At the GGA-PBEsol level, trigonal Ta₂V₄C₃ (space group P3m1) (remark: doubtful) shows a resistivity from phonons at 300 K (in the basal plane) of 33.30 μΩ cm, a resistivity from phonons at 300 K (along c) of 40.69 μΩ cm, an electron-phonon coupling constant λ of 0.164 and an electrons' mean free path at 300 K of 10.94 nm.

At the r2SCAN meta-GGA level, CsRb4I2Cl3 (space group Immm) shows a mean electron mass of 0.41 electron masses.

According to rev-vdW-DF2, orthorhombic SnHg₂Cd₂S₅ (space group Imm2) (remark: doubtful: the gap is so narrow that the bands may be inverted) has a mean electron mass of 0.15 electron masses.

At the GGA-PBEsol level, trigonal CaLi₂As₂ (space group P3̄m1) (remark: without LO-TO splitting) shows a top optical phonon of 388 cm⁻¹.

According to PET-OMat-S (machine-learned potential), TaZr3CN3 (space group P4mm) has an elastic constant C44 of 112.6 GPa, a Poisson's ratio (Hill average) of 0.262, a longitudinal speed of sound in a polycrystal of 7.037 km/s, a transverse speed of sound in a polycrystal of 3.995 km/s and an elastic Debye temperature of 577.9 K.

As measured, CuInS2 (I-42d) has a formation enthalpy of -222 kJ/mol (give or take 0.034, from 902 to 1,110 K, by Knudsen-cell mass spectrometry). At the WC level, chalcopyrite copper indium sulfide (space group I4̄2d) shows an energy of formation of -0.52 eV per atom.

At the GGA-PBEsol level, tetragonal Nb₇Au (space group P4/mmm) (remark: without LO-TO splitting) shows a top optical phonon of 245 cm⁻¹.

According to BLYP, MoRu (space group Pmmn) has a density of states within about 0.4 eV of the Fermi level of 1.015 states/eV per atom.